Within r²SCAN, KNa2Li(SO4)2 (P3) is found to have a static k value of 6.0.
Within r2SCAN+rVV10, Sc2NCl2 (R-3m) is found to have a net spin moment of 0.00 μB per atom.
BaSbF (P4/nmm) was studied in r2SCAN+rVV10, where its hyperbolic bandwidth equals 2.22 eV, its chroma C* equals 15, its color coordinate L* equals 81, its redness (a*) equals 3, its color coordinate b* equals 14 and its lowest principal plasma energy equals 0.46 eV.
Within r2SCAN, from the optical spectrum, BaW2P2 (I4/mmm) is found to have an intraband plasma energy ħω_p of 3.00 eV.
Within r²SCAN, MgTaNbO6 (P2_1/c) is found to have a D_calc of 6.41 g/cm³, an energy above the lowest-energy combination of other phases of 0 meV atom⁻¹ and an atomisation energy per atom of 6.75 eV per atom.
TbTeBr (Pnma) was studied in a learned potential, at 300 K with vibrations, on a structure that the potential relaxed and DFT didn't, where its vibrationally corrected equilibrium volume at room temperature (machine learning interatomic potential) equals 26.95 A^3/atom.
Within r2SCAN+rVV10, Cs2AgPdI5 (P4/mmm) is found to have an electron DOS mass of 0.22 mₑ, an effective electron mass mn* in the direction of lowest mass of 0.22 mₑ, a heaviest principal electron mass of 0.25 mₑ, an energy separation to the next conduction band at the CBM of 4.30 eV, a m*_DOS,h of 0.69 mₑ and a minimum eigenvalue of the hole effective-mass tensor of 0.28 mₑ.
Rb2TiO3 (Cmcm) was studied in DD-r2SCANH with spin-orbit coupling, where its calculated E_gap equals 7.05 eV.
Experiment gives V2O5 (Pmmn) a smallest direct gap of 2.3 eV (powder, diffuse reflectance) and a density of 3.35 g/cm³ (298 K). Within PBE0, vanadium pentoxide (P4/n) is found to have a calculated direct gap Eg^dir of 3.17 eV and a D_calc of 3.10 g/cm³.
Sr(HF)2(HF2)F (P1) was studied in r²SCAN, where its energy above the lowest-energy combination of other phases equals 19 meV atom⁻¹.
Within r²SCAN, LuCdIn (P-62m) is found to have an average volume per atom of 23.8 A^3/atom.
Within r²SCAN, ordered Ge0.5Si0.5 (P6_3mc) is found to have a CBM effective mass of 0.30 mₑ.